MgS2 (11-20) (space group #166), 9.8 Å thin film; vdW-DF-cx; CBM depth below vacuum: 3.80 eV
ordered TaW0.5Mo0.5P2 (space group #38), O replacing P (O_P) (next to 1 Mo, 4 Ta and 1 W), 1 out of 12; r²SCAN+D3(BJ) (remark: doubtful: it includes the strain energy of another functional's geometry); energy of substitution: -0.04 eV
ordered Sn0.5Ge0.5C (space group #11); PET-OMat-S (machine-learned potential); E_form: 0.65 eV/atom
NiAs-type IrSn (11-20), 8.1 Å thin film; PBEsol; work function Φ: 4.74 eV
M-YTaO4 (space group C2/c); PBE; E_form: -3.25 eV/atom [observed: formation enthalpy -3.571 eV/atom (powder, 298 K, oxide melt solution calorimetry)]
HfZrN (100) (space group #65), 3.7 Å thin film; AM05; N(E) within ~0.2 eV of EF: 0.776 states/eV per atom
ordered Hf0.5Ti0.5Si2 (010) (space group #38), 7.2 Å thin film; optB88-vdW (remark: doubtful: it includes the strain energy of another functional's geometry); surface energy σ: 2.08 J m⁻²
ordered ZrSSe0.5Te0.5 (space group #6); MACE-MPA-0 (machine-learned potential) (remark: doubtful: it includes the strain energy of another functional's geometry); E_form: -1.30 eV/atom
Ge2SiN4 (space group #74), neutral Ge vacancy defect (Vac_Ge) (4-fold site), 28-atom host supercell; LDA; theoretical width of the largest electronic gap close to EF: 1.733 eV; theoretical gap between the highest occupied and lowest unoccupied levels: 0.000 eV
Fe2C (001) (space group #58), 5.6 Å thin film; PBE (remark: doubtful: it includes the strain energy of another functional's geometry); surface energy σ: 2.65 J m⁻²
InGa5P3As3 (space group #6), Ge replacing P (Ge_P) (next to 3 Ga and 1 In), 1 out of 6; PBEsol; a: 6.873 Å; b lattice parameter: 3.995 Å; length of lattice vector c: 9.813 Å; mean dopant-site bond length (CN = 4): 2.462 Å; ΔV/V (per-atom volumes): 1.066 %
PbSiGeC (space group #24); MACE-MPA-0 (machine-learned potential); Hill-averaged shear modulus GH: 21.45 GPa; VRH Young's modulus: 58.27 GPa; highest zone-center phonon frequency of the computed cell: 617.6 cm-1; enthalpy of mixing ΔH_mix from the P-4m2 end members PbSiGe2 and PbSiC2: 43.37 meV atom⁻¹